With RPBE, we obtain for TiMg2GeO6 (#146) (remark: doubtful: it includes the strain energy of another functional's geometry) a formation energy from the elements of -2.30 eV/atom.
Calculations on La3Si2N3O4 (#71) with DFT-PBE yield a unit-cell edge length a of 3.637 Å, a lattice constant b of 3.725 Å and a lattice constant c of 21.35 Å.
With PBE0@PBE, we obtain for a 2D form of BiSbTe3 (#12) (2 monolayers) a calculated minimum vertical band gap of 1.204 eV.
With DFT-PBEsol, we obtain for the (110) surface of Mo (Im-3m) (15.5 Å film) a WF of 4.66 eV. Experiment gives the (110) surface of Mo (Im-3m) a work function of 4.95 eV ((110) face).
With DFT-PBEsol, we obtain for Ta2N (ditantalum nitride) (#162) a mean density of states in a window of roughly ±0.4 eV centred on E_F of 0.373 states/eV per atom.
Calculations on the (100) surface of BaAl4 (I4/mmm) (11.3 Å film) with DFT-PBEsol (remark: doubtful) yield a mean density of states in a window of roughly ±0.2 eV centred on E_F of 0.436 states/eV per atom.
With DFT (LDA), we obtain for FeB-type titanium monosilicide a mean density of states in a window of roughly ±0.2 eV centred on E_F of 0.302 states/eV per atom.
With rev-vdW-DF2, we obtain for a 2D form of SnCuO2 (#99) (1 monolayer) (remark: doubtful) an energy of cleavage of 0.28 J/m2.